Simulation summary

PBE gives a sheet of ZnIn2S4 (remark: without LO-TO splitting) a highest Γ-point phonon frequency of 359 cm^-1. optB88-vdW predicts that 2H-tantalum(IV) sulfide (pressure: 3 GPa) (remark: without LO-TO splitting) has a highest Γ-point phonon frequency of 411 cm^-1. Experimentally, TaS2 (2H, P63/mmc) at ambient pressure has a highest zone-centre phonon of 400 cm⁻¹ (Raman spectroscopy).